Simulation summary

In the lab, SnO (tP4, P4/nmm) shows a static permittivity of 9.72.
Task: estimate the r²SCAN+rVV10 result for SnO (Pca21).
Answer: static dielectric constant ε$_0$ 12

Task: estimate the r²SCAN result for Hf$_3$TiO$_8$ (Fmm2, #42).
Answer: mass density 9.04 g/cm3 and cohesive energy 7.52 eV per atom

In experiments on TbRhIn (P-62m), the volume is 21.02 Å³/atom (diffraction).
Q: What does PBEsol, at 300 K with vibrations give for TbRhIn (P-62m)?
A: The PBEsol volume at room temperature including vibrational effects is 20.78 A^3/atom.

Q: What does anisotropic Eliashberg theory in PBEsol give for ScRuGe (P$\bar{6}$2m, #189)?
A: The T$_c$ (aniso. Eliashberg) is 0.2 K.

Measurements on LuOBr (P4/nmm) find a volume of 19.73 Å³/atom (293 K, diffraction).
Q: What does vdW-DF3-opt2 give for LuOBr (P4/nmm, #129)?
A: The volume per atom is 20 A^3/atom.

Task: estimate the r²SCAN+rVV10 result for AgPTe2 (R-3m).
Answer: volume per atom 24 A^3/atom

Task: estimate the r²SCAN result for Cs$_2$W$_3$O$_9$(TeO$_3$) (P6$_3$, #173) (remark: without LO-TO splitting).
Answer: highest optical phonon frequency at Γ 971 cm-1

Q: What does r²SCAN give for FeCuBe2 (P4/mmm) (no spin)?
A: The volume per atom is 9 A^3/atom.

Experimentally, BaO (rock-salt, Fm-3m) has a formation enthalpy of -133.4 kcal/mol (298 K).
Task: estimate the HSE06 result for BaO (F$\bar{4}$3m, #216).
Answer: E$_{form}$ -2.5 eV per atom

Task: estimate the r²SCAN result for Sr$_4$Cl$_5$F$_3$ (Pm, #6).
Answer: static dielectric constant ε$_0$ 9

Task: estimate the r²SCAN+rVV10 result for NbO2Cl (Ama2) (remark: without LO-TO splitting).
Answer: highest optical phonon frequency at Γ 851 cm-1

Task: estimate the r²SCAN+rVV10 result for BaNiS$_2$ (P4/nmm, #129).
Answer: site magnetic moment (max.) 1.01 μ_B, J$_s$ 0.00 T, abs(P(E$_F$)) 0.0 % and ferromagnetic stabilization energy relative to the lowest competing magnetic order -52 meV per magnetic atom

Q: What does a switching path (energies and Berry phases in r²SCAN+rVV10) give for Sn$_2$P$_2$Se$_6$ (Pc, #7)?
A: The intrinsic coercive electric field E$_c$ is 6.5 MV/cm.

Task: estimate the r²SCAN result for BaRe$_2$P$_2$ (I4/mmm, #139).
Answer: volume per atom 20 A^3/atom

Experiment gives CsCrI3 (β, Pbcn) an ordered moment of 3.16 μB (for Cr, 1.2 K, neutron diffraction).
Task: estimate the r²SCAN+rVV10 result for CsCrI$_3$ (Pm$\bar{3}$m, #221).
Answer: site magnetic moment (max.) 3.81 μ_B, J$_s$ 0.25 T, abs(P(E$_F$)) 100 % and ferromagnetic stabilization energy relative to the lowest competing magnetic order 95 meV per magnetic atom

Task: estimate the r²SCAN+D4 result for Bi$_2$O$_2$S (Pnnm, #58).
Answer: average electron effective mass 0.23 m₀

Task: estimate the r²SCAN+rVV10 result for Sr$_3$Ru(CN)$_4$ (Cm, #8).
Answer: static dielectric constant ε$_0$ 15

Q: What does r²SCAN give for Ta6Sn2B (P-62m)?
A: The mass density is 14.04 g/cm3, the decomposition energy ΔE$_d$ (compound minus competing phases) is 58 meV/atom, the cohesive energy is 6.86 eV per atom and the electronic DOS g(E$_F$) is 0.44 per eV per atom.

Q: What does PBEsol give for Y$_2$RhH$_2$ (I4/mmm, #139)?
A: The square-wire resistivity ρ (w = 8 nm, T = 300 K) is 19.4 μΩ-cm.

Q: What does r²SCAN+rVV10 give for Hg$_2$MoO$_2$F$_4$ (C2, #5)?
A: The net magnetization is 0.0 Bohr magnetons per atom.

Task: estimate the r²SCAN, for the best-conducting or the mean polarisation result for MgPdIn (Pnma, #62).
Answer: lowest plasmon energy for the electric field along the most conductive direction or averaged over directions 12.71 eV

Task: estimate the r²SCAN+rVV10 result for Ag$_2$MgTe$_2$ (P$\bar{3}$m1, #164).
Answer: volume per atom 25 A^3/atom

Task: estimate the Boltzmann equation in r²SCAN result for RbY(TeO$_3$)$_2$ (P2$_1$/c, #14) (temperature: 300).
Answer: average lattice thermal conductivity at room temperature (r2SCAN) 0.83 W/m-K

Task: estimate the HSE06 result for LaTeCl (P4/nmm, #129).
Answer: computed energy band gap 1.2 eV

Q: What does r²SCAN+rVV10 give for Mn(OH)Br (P63mc)?
A: The volume per atom is 14 A^3/atom.

Q: What does r²SCAN give for NiCuSn$_2$ (P$\bar{3}$m1, #164)?
A: The mass density is 8.43 g/cm3, the decomposition energy ΔE$_d$ (compound minus competing phases) is -4 meV/atom, the cohesive energy is 3.88 eV per atom and the electronic DOS g(E$_F$) is 0.37 per eV per atom.

Task: estimate the r²SCAN result for Heusler Ru2MnGa (Fm-3m).
Answer: root mean square Fermi velocity 3.22 10⁵ m/s

Q: What does r²SCAN give for LuNbN2 (P63/mmc)?
A: The lattice thermal conductivity anisotropy ratio κ$_{max}$/κ$_{min}$ at room temperature (BTE, r2SCAN) is 2.61, the 300 K lattice thermal conductivity (LTC) in the lowest-κ direction from r2SCAN Boltzmann transport calculations is 32.19 W/m-K, the r2SCAN Boltzmann-equation mean phonon linewidth relative to frequency at room temperature is 0.4 %, the r2SCAN Boltzmann-transport lattice thermal conductivity κ$_l$ along the best-conducting direction at room temperature is 84.03 W/m-K, the phonon mean free path at which the normalized cumulative κ$_L$ reaches 0.5 (BTE with r2SCAN, T = 300 K) is 135.8 nm and the Tr(κ$_L$)/3 of the isotopically pure material at room temperature (BTE, r2SCAN functional) is 66.98 W/m-K.

Q: What does r²SCAN with spin-orbit coupling give for Pb$_2$ZnTe$_3$ (R3m, #160)?
A: The linear-in-k spin-splitting parameter of the valence band edge from r²SCAN is 2.66 eV Å and the valence-band-edge valley splitting calculated with r²SCAN is 0.000 meV.

Q: What does HSE06 give for SnMoO$_4$ (P2$_1$3, #198)?
A: The computed E$_g$ (direct) is 3.84 eV and the computed band gap including spin-orbit coupling is 3.79 eV.

Experimentally, MgP2O6 (amorphous) has a refractive index of 1.4974 (at 546.1 nm).
Q: What does r²SCAN, of the electrons alone, at long wavelengths give for MgP$_2$O$_6$ (P4$_3$2$_1$2, #96)?
A: The n$_{max}$ − n$_{min}$ is 0.012 and the refraction index is 1.534.

Q: What does HSE06 give for Ga$_4$SbAs$_2$P (I$\bar{4}$2m, #121)?
A: The E$_{form}$ is -0.4 eV per atom.